LDA predicts that a sheet of C (space group R-3m) (1 layer) has an energy of cleavage of 0.50 J m⁻².
In the lab, WSSe (P3m1) shows an optical gap of 1.89 eV (film, 1 layer, 4 K, reflectance contrast and photoluminescence). LDA predicts that a sheet of WSSe (space group P3m1) (2 layers) has a calculated energy band gap of 1.11 eV.
MACE-MPA-0 (machine-learned potential) predicts that HfSiN2O (space group Cm) has a cell volume per atom of 14.3 A^3/atom.
MACE-MPA-0+D3(BJ) (machine-learned potential) predicts that Y3LuO6 (space group R3) has a shear modulus (VRH average) of 64.60 GPa, an E_Hill of 168.6 GPa, a highest Γ-point phonon frequency of the simulation cell of 585.4 cm-1, an E_mix (ref. Y2O3 and Lu2O3, both R-3c) of 0.726 meV/atom, a ν_VRH of 0.305 and a longitudinal sound velocity v_l (polycrystalline) of 6.073 km s⁻¹.
r²SCAN gives the (010) facet of GaAlSb2 (space group Pmc2_1) (22.5 Å film) a calculated smallest direct gap of 0.905 eV.
GGA-PBEsol predicts that the (0001) facet of SnO2 (space group P3_221) (10.4 Å film) has a γ_surf of 0.58 J m⁻².
GGA-PBEsol predicts that Mg7Ge7CN13 (space group R3) has a cell length a of 7.903 Å and a c-axis lattice parameter of 14.88 Å.
GGA-PBEsol gives MgCdCuO3 (space group Cm) a magnetic moment of 0.11 Bohr magnetons per atom.